Simulation summary

* periclase (MgO): r2SCAN+rVV10's gap, shifted by Allen-Heine-Cardona theory (r2SCAN) and a learned potential's expansion (of a structure that only it relaxed) band gap at 300 K using r2SCAN phonons 4.92 eV
* Zn5Cd2Cu2GeS10 (C2): r2SCAN+rVV10 atomic volume 19.9 Å³/atom
* Pd2OsTe6 (P-31m): r2SCAN+rVV10 elastic shear modulus 23 GPa, elastic modulus 63 GPa
* Ca2Li3PN4 (P2_1/m): an estimate of Ce³⁺'s light (r2SCAN+U ΔSCF and a learned potential's force constants, scaled to measurement) (remark: in a strongly distorted host) estimated photon energy of 5d → 4f emission from trivalent cerium 1.14 eV
* Zr2Sc2MgN5 (I4/mmm): DFT (PBEsol) volumetric mass density 5.40 g/cm³, signed distance to the hull of all other phases (positive above) 8 meV atom⁻¹, N(E_F) 0.13 per eV per atom
* Cu3B7O12 (F-43c): r2SCAN+U B_0 108 GPa
* Ti6ON5 (C2/m): r2SCAN meta-GGA volumetric mass density 5.41 g/cm³, signed distance to the hull of all other phases (positive above) 3 meV atom⁻¹, cohesion energy 6.65 eV atom⁻¹, N(E_F) 0.49 per eV per atom
* Ni2Y3 (C2/m): r2SCAN meta-GGA atomic volume 22.7 Å³/atom [experiment: Ni2Y3 (P41212): volume = 23.09 Å³/atom (diffraction)]
* AlWO6H3(10-10) surface (P6_3): r2SCAN+rVV10 E_surf 0.79 J m-2
* Pt26Sc5Te10 (I4): r2SCAN meta-GGA mean surface energy of the equilibrium morphology 0.41 J m-2, proportion of the equilibrium particle surface occupied by the dominant facet type 77 %, particle flatness (Wulff model) 6.51, elongation of the Wulff shape 1, Wulff crystal sphericity 0.55, energy of formation for a particle 5 nanometres in size -0.620 eV atom⁻¹
* Lu2MgHfO6 (R-3): r2SCAN meta-GGA volumetric mass density 8.62 g/cm³, signed distance to the hull of all other phases (positive above) 72 meV atom⁻¹, cohesion energy 6.98 eV atom⁻¹
* Cd3Cs2S4 (Ibam): r2SCAN meta-GGA atomic volume 29.8 Å³/atom
* CaSn3O7 (Cc): HSEsol calculated band gap 2.83 eV
* BiCa4Sr12As3Te10(115) surface (Pm): r2SCAN+rVV10 E_surf 0.54 J m-2
* Zn9Ir15Co8 (P-6m2): r2SCAN meta-GGA (remark: the magnetic order is undecided) largest atomic magnetic moment 2.18 μB, saturation magnetisation μ_0M_s 0.56 T, absolute spin polarisation at the Fermi level 21 %, energy by which FM order is favored over the best competing order 0.0 meV per magnetic atom
* BiPtLi(0001) surface (P6_3/mmc), differently terminated: r2SCAN+rVV10 E_surf 0.66 J m-2
* W3TiKSi8N16 (P-6m2): r2SCAN+rVV10 magnetization M 0.00 μB/atom
* Cd2AuRh (P4/mmm): r2SCAN meta-GGA ΔH_f -0.24 eV atom⁻¹
* ordered RhIn0.5Al0.5 (P4/mmm): r2SCAN meta-GGA B_0 189 GPa
* SnSe2 (P2/m): r2SCAN+rVV10 ΔH_f -0.41 eV atom⁻¹ [experiment: SnSe2 (P-3m1): formation enthalpy = -124.7 kJ/mol, or -0.4308 eV/atom (298 K)]
* Cu5O6(001) surface (P-1): r2SCAN+U+rVV10 E_surf 0.60 J m-2
* Au7Cu11Si2 (C2): r2SCAN meta-GGA atomic volume 13.9 Å³/atom
* LaNbO4 (I41/a): r2SCAN meta-GGA atomic volume 14.2 Å³/atom [experiment: LaNbO4 (C2/c): volume = 13.95 Å³/atom (diffraction)]
* NiMn (Imma): r2SCAN meta-GGA average formation energy E_f for a vacancy set 1.32 eV
* Al2TiSi(001) surface (I4/mmm): r2SCAN meta-GGA E_surf 1.61 J m-2
* Ni4ScSb2 (P4_2/mnm): DFT (PBEsol) B_0 146 GPa
* WGdN3 (Pna2_1): r2SCAN meta-GGA volumetric mass density 10.40 g/cm³, signed distance to the hull of all other phases (positive above) 5 meV atom⁻¹, cohesion energy 6.43 eV atom⁻¹
* WBeO4(10-12) surface (P6_422): r2SCAN meta-GGA VBM depth below vacuum 7.92 eV
* Sn2Cu4K (R-3m): r2SCAN+rVV10, with faces that a learned potential relaxed and DFT didn't E_form of a 5 nm particle from MLFF-relaxed slabs not re-relaxed in DFT 0.070 eV atom⁻¹
* AcCs2F5 (Pnma): DD-r2SCANH with spin-orbit coupling calculated band gap 10.93 eV
* MgLi3Cs4AsTe3 (C2/m): HSE06+D3 magnetization M 0.00 μB/atom
* ordered Hf0.25Ti0.75N(100) surface (I4/mmm): r2SCAN meta-GGA vacuum work function 2.52 eV